First-principles data

zinc-blende AlP by r2SCAN => formation energy -0.8 eV/atom [experimental value: formation enthalpy -166.5 kJ/mol (single crystal, 298 K)]
Ba4NbO12Sn2Ti in I4/mmm by PBE => density of states within about 0.4 eV of the Fermi level 0.107 states/eV per atom, energy of mixing from Ba2SnTiO6 and Ba2SnNbO6 in the P4/mmm structure -13.02 meV/atom
AlLaSi in I4_1md, neutral Al_La, 30-atom supercell, elemental reference states by PBEsol => formation energy 3.9 eV
ordered Zn0.5Cd0.5Te0.25Se0.5S0.25 in P2 by PBEsol => electron effective mass 0.08 m_e
MgTe3Zn2 in P3m1, (11-20) slab, 4.4 Å thick by r2SCAN => surface energy 0.3 J/m2
HfNb2VC4 in R3m by PBE => density of states within about 0.4 eV of the Fermi level 0.398 states/eV per atom
LuGaAl2O6 in R3, neutral Al-on-Ga antisite, 40-atom cell by PBE0 => calculated widest gap near the Fermi level 7.000 eV, calculated gap between filled and empty levels 7.000 eV
CuPt-ordered In2AsSb in R3m, (11-20) surface, 4.5 Å film by PBEsol+D3 => ionization potential 4.9 eV
In2Ga2Se3Te in P1, P substituting for Se (site 1 of 3), under +1% of biaxial strain in the (100) plane (on the ordered crystal's own axes), 1 in 12 by PBE+D3(BJ) => substitution energy 1.3 eV
rhombohedral Sb, neutral O_i, supercell size: 32 atoms by PBE+D4 => density of states within about 0.4 eV of the Fermi level 0.230 states/eV per atom
Suzuki-type Li6MgCl8 in Fm-3m, neutral Cl vacancy (6-fold site), 30-atom cell by r2SCAN => net spin moment of the cell 1 μB, largest spin moment on one atom 0.014 μB
diamond cubic Si in Fd-3m, (111) surface, 18.9 Å film, hydrogen-capped by HSEsol => calculated band gap 1.4 eV [experimental value: bulk Si (diamond, Fd-3m): band gap 1.11 eV (298 K)]
N7Sc5Y2 in C2/m by PBEsol => mean distance from Y to its 6 nearest neighbours 2.351 Å
TiGe2, (001) film, about 11 Å thick, with Mo for the outermost Ti by PBEsol => work function 4.6 eV
alpha-CsCl in Pm-3m by PBE+D3(BJ) => shear modulus (Hill average) 9.58 GPa, Young's modulus (Hill average) 24.10 GPa, elastic constant C11 34.98 GPa, elastic constant C12 7.42 GPa, elastic constant C44 7.48 GPa, Poisson's ratio (Hill average) 0.258 [experimental value: shear modulus 10.14 GPa (CsCl type, 286 K, Hill average from single-crystal constants, ultrasonic pulse), Young's modulus 25.17 GPa (CsCl structure, polycrystal, 298 K, Voigt-Reuss-Hill average of single-crystal constants, from single-crystal elastic constants), C11 36.706 GPa (300 K), C12 9.2 GPa (CsCl structure, single crystal, 298 K, adiabatic, ultrasonic), C44 8.17 GPa (CsCl type, single crystal, 286 K, adiabatic), Poisson's ratio 0.27]
MgCd2HgSe4 in Cm, (010) surface, 8.6 Å film by PBEsol => ionization potential 5.8 eV
CV in Immm by PBEsol => volume 9 Å³/atom [experimental value: CV (Fm-3m): volume 9.14 Å³/atom (diffraction)]
Sr2TiRuO6 in P4/mmm, N substituting for O (next to 2 Ru), 1 in 24 by r2SCAN => lattice constant a 5.585 Å, lattice constant c 3.854 Å, mean distance from the doped site to its 2 nearest neighbours 1.781 Å, change in volume per atom 0.118 %
MnP-type GePd in Pnma by r2SCAN => formation energy -0.4 eV/atom
ordered Ge2.5Si0.5N4 in Pm, Bi_Ge (site 1 of 5), 1 of 10 replaced by r2SCAN (remark: doubtful: the moment doesn't fit the electron count, so bands are partly filled on this k-mesh) => net spin moment of the cell 0.777 μB, largest spin moment on one atom 0.166 μB
Zn2GaAl2InO8 in C2/m by PBE+D3 (remark: doubtful: it includes the strain energy of another functional's geometry) => formation energy -2.2 eV/atom
Ga6S5Se, 2D sheet by HSEsol (remark: doubtful) => electron affinity 3.2 eV
H2Sr in Fm-3m, (111) slab, 16.9 Å thick by HSE06@PBE => electron affinity 2.4 eV
CsPbBr2Cl in P4/mmm by LDA (remark: doubtful: it includes the strain energy of another functional's geometry) => energy of mixing from CsPbBr3 and CsPbCl3 in the Pm-3m structure 1.033 meV/atom
ordered W0.5Mo0.5Se0.5Te1.5 in P3m1, neutral Mo_Te (site 1 of 3), supercell size: 24 atoms by LDA => calculated gap between filled and empty levels 0.000 eV
BN, sheet by LDA => electron affinity 1.6 eV
Ga3P3H2 in R3m, sheet, 1 layer by r2SCAN+rVV10 (remark: doubtful) => ionization potential 3.6 eV
thortveitite-type O7V2Zn2, (110) slab, 5.0 Å thick by LDA+U (remark: doubtful: it includes the strain energy of another functional's geometry) => surface energy 0.8 J/m2
CuAu-ordered In0.5Ga0.5Sb, neutral V_In, supercell size: 32 atoms by LDA => calculated gap between filled and empty levels 0.000 eV
ordered Ga0.6Al0.4As in R3m, (11-20) slab, 8.1 Å thick by PBE+D3(BJ) (remark: doubtful: it includes the strain energy of another functional's geometry) => surface energy 0.9 J/m2
ordered GaP0.5As0.5 in P3m1 by PET-OMat-S (machine-learned potential) => volume 22 Å³/atom
CGe7 in P3m1 by TPSS => density of states within about 0.4 eV of the Fermi level 0.128 states/eV per atom